Calculated properties

Formula  Space group  System  Method  Volume [Å³/atom]  observed
Sn₂Ge₃SiN₈  C2/m  under uniaxial strain of -0.8% in the [100] direction  MACE-MPA-0 (machine-learned potential)  10.9  -
AuCu5Sn6  P-3m1  +1.5% uniaxial strain along [0001]  PET-OMat-S (machine-learned potential)  20.2  -
rhombohedral graphite (C)  R-3m  started as C2/m  rev-vdW-DF2  8.7  volume 8.74 Å³/atom (diffraction)
Nb₂SiC  P4/mmm  biaxially strained by +1% in the (001) plane  PBE  14.4  -
Y2NClI2  P-4m2  -  PBEsol  25.2  -
MnTaF₆  P4₂/mcm  -  PBE+U  13.1  -
InB₂P₃  Cmcm  -  LDA  18.2  -
Ba₃Si₆N₄O₉  P3  biaxially strained by -1.5% in the (0001) plane  SevenNet-l3i5 (machine-learned potential)  14.3  -
Ti₄Co₅Ni  P4/mmm  -  PBEsol  12.1  -
Pb₄SnSe₅  I4/mmm  biaxially strained by +2.4% in the (001) plane  PBEsol  29.2  -
AlCu  R3̄m  -  PBE  13.8  AlCu (C2/m): volume 14.03 Å³/atom (diffraction)
TiSSe  P6̄m2  P6̄m2 ordered phase, 50% dissimilar pairs  PBE+D3(BJ)  19.6  -
TaVN  P3m1  -  revPBE  12.4  -
In₄PAs₂Sb  Amm2  -  r²SCAN+D3(BJ)-ATM  29.1  -
beta-MnO2  P42/mnm  -  MACE-MPA-0 (machine-learned potential)  9.8  volume 9.30 Å³/atom (diffraction)
δ-niobium mononitride  -  -  PBE+rVV10L  11.0  volume 10.50 Å³/atom (diffraction)
PbCdTe2  P-6m2  -  LDA  36.7  -
MgSnSSe  R3m  -  PET-MAD-S 1.6 (machine-learned potential)  22.6  -
RhCo₁₁  Pmm2  -  PBEsol  10.7  -
MgGeO₃ (magnesium metagermanate)  C2/m  -  rigid-ion Morse (force field)  11.1  MgGeO3 (C2/c): volume 10.88 Å³/atom (293 K, diffraction)
ZnSnAl₄O₈  C2/m  biaxially strained by +0.75% in the (001) plane  PET-OMAD-S (machine-learned potential)  10.6  -
NbSTe  P3m1  -  PBE+D3(BJ)  21.8  -
WPtS₄  P6̄m2  biaxially strained by +1% in the (0001) plane  PBE+D3(BJ)  18.3  -
Ge₂BiSb₃Se₈  C222  -  PET-MAD-S 1.6 (machine-learned potential)  26.6  -
MnCo3Ni  R3m  at 4 GPa  PET-OMat-S (machine-learned potential)  10.3  -
BaAl₂SnO₆  I4̄2m  -  PBEsol  11.0  -
CsCuCl₃ (cesium trichlorocuprate(II))  C222₁  biaxially strained by -0.5% in the (001) plane  BLYP+D3  28.8  unstrained CsCuCl3 (P6122): volume 26.94 Å³/atom (diffraction)
GeSi₂O₆  C2  -  PET-OMAD-S (machine-learned potential)  13.1  -
Co5Cu3  P-6m2  -1.2% biaxial strain in the (0001) plane  SevenNet-l3i5 (machine-learned potential)  11.1  -
BaPb3  R-3m  -  PET-OMAD-S (machine-learned potential)  32.7  -
quartz (silicon dioxide)  P3₂21  under 4 GPa  PET-MAD-S 1.6 (machine-learned potential)  11.6  SiO2 (P3221) at ambient pressure: volume 12.56 Å³/atom (diffraction)
CoCu₅Sn₆  P3̄m1  under uniaxial strain of -1% in the [11̄00] direction  PBE  18.8  -